{"compound": "Sc2InSe", "space_group": "R3m", "method": "mBEEF", "formation energy [eV/atom]": -1.01}
{"compound": "Co6NiGe2Si2", "space_group": "P3m1", "method": "SevenNet-l3i5 (machine-learned potential)", "bulk modulus [GPa]": 171}
{"compound": "Ge4OF6", "space_group": "R3, #146", "method": "rev-vdW-DF2", "formation energy [eV/atom]": -1.99}
{"compound": "Ag2CoSnS4", "space_group": "I-4, #82", "system": "+1% biaxial strain in the (001) plane", "method": "HSEsol", "theoretical band gap [eV]": 1.78}
{"compound": "Ga4SbSe3", "space_group": "I4/mmm", "method": "mBEEF", "density of states within about 0.2 eV of the Fermi level [states/eV per atom]": 0.331}
{"compound": "Hf3Ru4Zn", "space_group": "R-3m, #166", "system": "+2% biaxial strain in the (0001) plane", "method": "r2SCAN+D3(BJ)-ATM", "volume [Å³/atom]": 16.2}
{"compound": "Ta3Co3Cu4", "space_group": "P3m1", "method": "r²SCAN", "lattice constant a [Å]": 2.707, "lattice constant c [Å]": 21.71, "density [g/cm³]": 11.74, "mean distance to the nearest neighbour [Å]": 2.583}
{"compound": "Ba3Sc2Cr2As2O5", "space_group": "I4/mmm", "method": "r²SCAN", "formation energy [eV/atom]": -2.53}
{"compound": "Ca2Cd3Cu2", "space_group": "C2/m", "system": "+1.6% biaxial strain in the (001) plane, other dimensions held", "method": "r²SCAN", "mean distance to the nearest neighbour [Å]": 2.799, "shortest distance from Cd to its first shell of neighbours [Å]": 2.703, "longest distance from Cd to its first shell of neighbours [Å]": 3.460}
{"compound": "C5H8Te3", "space_group": "C2/c", "system": "at 2 GPa", "method": "HSE06+D3", "theoretical band gap [eV]": 1.32}
{"compound": "CdSn3O4", "space_group": "I4mm", "method": "rVV10", "electron effective mass [m_e]": 0.88}
{"compound": "Ca3LaRh4Sn8", "space_group": "Cm", "system": "at 2 GPa", "method": "HSE", "theoretical band gap [eV]": 0.00}
{"compound": "Sr2BO3Br", "space_group": "P321", "method": "r²SCAN", "electron effective mass [m_e]": 0.52}
{"compound": "urea (CH4N2O)", "space_group": "P-421m", "system": "at 6 GPa", "method": "QSGW", "theoretical band gap [eV]": 8.91, "observed": "CH4N2O (P-421m) at ambient pressure: optical gap 6.18 eV (optical data)"}
{"compound": "Cd2PbS3", "space_group": "I4/mmm, #139", "method": "r2SCAN-L", "remark": "doubtful: the gap is so narrow that the bands may be crossed or inverted", "theoretical smallest direct gap [eV]": 1.263}
{"compound": "Mg2Sb2O7", "space_group": "C2/m, #12", "method": "HSE", "theoretical band gap [eV]": 4.12}